According to r²SCAN, La3HfSb5 (P63/mcm) has an average volume per atom of 28.8 Å3/atom.

According to r²SCAN, MgZr3N4 (I4/mmm) has an average volume per atom of 11.7 Å3/atom.

At the r²SCAN level, Sc2OsPb (Fm-3m) shows an average volume per atom of 19.5 Å3/atom.

At the r²SCAN level, NaAu3O4 (P2_1/c) shows an average volume per atom of 14.3 Å3/atom.

According to r2SCAN+rVV10, LiLa3Se4 (Pm-3m) has an average volume per atom of 27.3 Å3/atom.

In experiments on MnWO4 (P2/c), the volume is 11.58 Å³/atom (diffraction). According to r2SCAN+rVV10, wolframite-type manganese(II) tungstate has an average volume per atom of 11.3 Å3/atom.

At the r²SCAN level, Cs3Rb(O2)4 (I-42m) shows an average volume per atom of 24.3 Å3/atom.

According to r2SCAN+U, NaCaMgFeSi4O12 (C2) has an average volume per atom of 10.9 Å3/atom.

At the HSE06 level, Mg2BiN (R-3m) shows an average volume per atom of 17.5 Å3/atom.

Experiment gives MgAl2O4 (Fd-3m) a volume of 9.87 Å³/atom (diffraction). According to HSE06, magnesium aluminum oxide spinel (Fd-3m) has an average volume per atom of 9.4 Å3/atom.

At the r2SCAN+U level, SrLaFeSnO6 (P21) shows an average volume per atom of 12.8 Å3/atom.

At the r2SCAN+rVV10 level, NbZn2Ga (P4/mmm) shows an average volume per atom of 14.8 Å3/atom.

In the lab, CoSO4 (Pnma) shows a volume of 11.45 Å³/atom (diffraction). According to r2SCAN+U, alpha-cobalt sulphate has an average volume per atom of 11.2 Å3/atom.

At the r2SCAN+rVV10 level, ScSbO4 (Cmmm) shows an average volume per atom of 11.8 Å3/atom.

At the r²SCAN level, SrMg4Ni (Pmma) shows an average volume per atom of 23.9 Å3/atom.

At the HSE06 level, Ge2Te3 (R-3) shows an average volume per atom of 38.3 Å3/atom.